Computed values

With DFT (LDA), we obtain for V2TaNbO8 (C2/m) (+1.5% biaxial strain in the (100) plane) a DOS within ~0.4 eV of E_F of 0.583 states/eV per atom, a spin polarization near the Fermi level of 71.22 %, a max. atomic spin moment m_s of 1.494 Bohr magnetons, an E_strain of 3.533 meV/atom and a ⟨σ_∥⟩ (tension positive) of 3.714 GPa.
With PET-OMat-S (machine-learned potential), we obtain for orthorhombic intermetallic Ba2Pt5Pd5 (Cmmm) an enthalpy of formation of -0.45 eV atom⁻¹.
Calculations on WMo3S8 (Imm2) with optB88-vdW yield a mean atomic volume of 18.6 Å³ per atom.
With DFT (r2SCAN), we obtain for trigonal calcium cadmium arsenide (CaCd2As2) (P-3m1) a mean atomic volume of 24.3 Å³ per atom. In experiments on it, the volume is 23.99 Å³/atom (diffraction).
With DFT (PBE), we obtain for trigonal VSi3C4 (P3m1) a ρ of 3.502 g/cm³, an average distance from each atom to its closest neighbor of 1.905 Å, a lattice parameter a of 3.107 Å, a unit-cell parameter c of 10.40 Å and a mean distance d_avg of the 4 nearest atoms from the V site of 1.973 Å.
With DFT (PBEsol), we obtain for orthorhombic intermetallic RhCo2Ni (Pmm2) (+2.4% strain along [010], no Poisson relaxation) a DOS within ~0.2 eV of E_F of 1.062 states/eV per atom, a spin polarization near the Fermi level of -45.26 % and a max. atomic spin moment m_s of 1.913 Bohr magnetons.
Calculations on trigonal CsSbP2O8 (P-3) (uniaxial [0001] strain of +1.6%) with optB88-vdW yield an electron band mass of 1.14 m0.
Calculations on B2 nickel monoaluminide with WC yield a DOS within ~0.2 eV of E_F of 0.413 states/eV per atom and a mean Fermi velocity ⟨v_F⟩ of 7.369 10⁵ m/s.
Calculations on monoclinic manganese nickel oxide (Mn11NiO16) (P2) with PBE+U yield a max. atomic spin moment m_s of 4.560 Bohr magnetons.
With PET-OMAD-S (machine-learned potential), we obtain for rhombohedral intermetallic AgAl (R-3m) (biaxial ε_∥ = +1.2%, (0001) plane) a mean atomic volume of 16.4 Å³ per atom.
Calculations on rock-salt HfN (Fm-3m) with DFT (PBE) yield a DOS within ~0.2 eV of E_F of 0.302 states/eV per atom and a mean Fermi velocity ⟨v_F⟩ of 10.93 10⁵ m/s.
With DFT (PBEsol), we obtain for orthorhombic Ti2V2Si3Pd (Pmmm) a DOS within ~0.2 eV of E_F of 0.805 states/eV per atom.
With MEAM (force field), we obtain for copper a G_VRH of 51.51 GPa, a polycrystalline Young's modulus (Hill) of 137.9 GPa, a second-order elastic constant C11 of 176.4 GPa, a second-order elastic constant C12 of 125.3 GPa and a second-order elastic constant C44 of 82.07 GPa. As measured, Cu (Fm-3m) has a shear modulus of 45 GPa (approximate), a Young's modulus of 117 GPa (fcc), a C11 of 169 GPa (fcc), a C12 of 123.9 GPa (single crystal, 298 K) and a C44 of 75.4 GPa (fcc).
Calculations on α-quartz silicon(IV) oxide with DFT (PBE) (remark: without LO-TO splitting) yield a maximum zone-center phonon frequency (no LO-TO splitting) of 1137 cm⁻¹. Experimentally, it has a highest zone-centre phonon of 1157 cm⁻¹ (1.5 K, infrared reflectivity fit).
Calculations on orthorhombic magnesium mercury fluoride (MgHgF4) (Cmmm) (biaxial ε_∥ = +0.8%, (100) plane) with DFT (PBE) yield a mean atomic volume of 14.5 Å³ per atom.
Calculations on wurtzite cadmium monosulfide (P63mc) (+6.75% shear, axes [11-20] and [0001]) with DFT (LDA) yield an electron band mass of 0.11 m0. Experiment gives unstrained CdS (P63mc) an electron mass of 0.2 m_e (at Γ).